CuGa3La2Zn4 [P-4m2, tetragonal], neutral gallium-site vacancy (4-fold site), 30-atom cell, from the pure elements / PET-MAD-S 1.6 (machine-learned potential) / formation energy E_f 1.4 eV
Ba4SrTe5 [Fmmm, orthorhombic], arsenic replacing tellurium (next to 5 Ba and 1 Sr), 1 in 15 / r²SCAN / cell parameter a 6.985 Å / cell length b 6.970 Å / length of lattice vector c 34.88 Å / mean dopant–neighbour distance over the 6 closest atoms 3.427 Å / change in cell volume per atom -0.956 %
(100)-oriented Ga2InN5Sc2 surface [C2/m, monoclinic], 10.4 Å film / TASK / ionization potential (IP) 4.7 eV
LaPdIn [P-62m], (10-10) surface, 13.1 Å film / r²SCAN / surface energy per unit area 1.1 J/m2
(100)-oriented Al4InPSb4 surface [I-4, tetragonal], 9.6 Å film / PBEsol / EA 4.3 eV
Pt5S4Se3Te3 [P1, triclinic], chlorine replacing sulfur (site 4 of 4), 1 in 8 / rVV10 / ΔE_sub -0.1 eV
B2Ir5Sc2Si [P4/mbm, tetragonal] / optB88-vdW / DOS within ~0.4 eV of EF 0.259 states/eV per atom
(100)-oriented Ag2GeMgS4 surface [I-4, tetragonal], 8.5 Å film / vdW-DF3-opt2 (remark: doubtful: it includes the strain energy of another functional's geometry) / surface energy per unit area 0.7 J/m2
AsIn3SSe2 [Pmn21, orthorhombic] / PBEsol / Hill-averaged shear modulus GH 12.54 GPa / polycrystalline Young's modulus (Hill) 32.17 GPa / νH 0.283 / longitudinal sound speed in the polycrystalline material 2.850 km/s / S-wave velocity of the polycrystalline material 1.567 km/s / Debye characteristic temperature from elastic data 170.6 K
(001)-oriented MoNb2W8 surface [C2/m, monoclinic], 20.5 Å film / r²SCAN / surface energy per unit area 3.8 J/m2
CaNi2SiAs [I4mm], neutral As-on-Ni antisite, 25-atom cell, from the pure elements / HSE06 (remark: doubtful: it includes the strain energy of another functional's geometry) / formation energy E_f 1.8 eV
paratellurite (O2Te) / B3LYP / calculated largest energy gap near the Fermi level 4.589 eV / calculated HOMO-LUMO energy gap ΔEHL 4.589 eV; vs experiment: band gap 3.58 eV (powder, 295 K, diffuse reflectance)
alpha-Bi, arsenic at a substitutional site, 1 in 32 / PET-OMat-S (machine-learned potential) / ΔE_sub 0.0 eV
(10-10)-oriented Hf5In surface [P-62m, hexagonal], 14.1 Å film / BEEF-vdW / E_vac − EF 3.5 eV
Ge2Se3Sn2Te [Pm, monoclinic], antimony replacing tellurium (3-fold site), 1 in 4 / HSE06 (remark: doubtful: it includes the strain energy of another functional's geometry) / ΔE_sub 1.3 eV
As4Ba3Ir3NiRu2Sb2 [P1, triclinic] / PET-OMat-S (machine-learned potential) / Hill-averaged shear modulus GH 29.59 GPa / polycrystalline Young's modulus (Hill) 77.50 GPa / maximum zone-centre phonon frequency ω_max of the modelled cell 250.4 cm^-1 / ΔH_mix relative to Ba3NiRu2Ir3As6 (F222) and Ba3NiRu2Ir3Sb6 (F222) 11.24 meV/atom / νH 0.310 / longitudinal sound speed in the polycrystalline material 3.523 km/s
(11-20)-oriented BiHSrZn surface [P3m1, trigonal], 13.5 Å film / r²SCAN / surface energy per unit area 0.6 J/m2
Co2Ir2Ru, (0001) thin film, about 10 Å thick (on the ordered crystal's own axes), with Ag for the outermost Ir / optB86b-vdW / E_vac − EF 4.8 eV
BrCsGeI2 [P1, triclinic], neutral cesium-site vacancy, 30-atom cell / PBEsol / calculated largest energy gap near the Fermi level 0.505 eV / calculated HOMO-LUMO energy gap ΔEHL 0.000 eV
N6WZr3 [Cmc21, orthorhombic], neutral argon at an interstitial site, 40-atom cell, from the pure elements / optB88-vdW (remark: doubtful: it includes the strain energy of another functional's geometry) / formation energy E_f 7.9 eV
InAt3 [C2/m] / r²SCAN+D3(BJ) / calculated largest energy gap near the Fermi level 1.185 eV / calculated HOMO-LUMO energy gap ΔEHL 1.185 eV
Al2Ga5P7 [R3m, rhombohedral], neutral phosphorus-on-gallium antisite defect (site 4 of 5), 42-atom cell / HSE06 / calculated largest energy gap near the Fermi level 0.852 eV / calculated HOMO-LUMO energy gap ΔEHL 0.680 eV
sodalite-type Mg4N12P6S, cadmium replacing magnesium, 1 in 8 / r²SCAN / cell parameter a 8.309 Å / mean dopant–neighbour distance over the 3 closest atoms 2.242 Å / change in cell volume per atom 0.853 %
AlCu2Zr5 [C2/m, monoclinic], gallium replacing aluminum, 1 in 4 / PBEsol (remark: doubtful: it relaxed to a cell whose proportions differ from the given one's by over 8%) / ΔE_sub -0.2 eV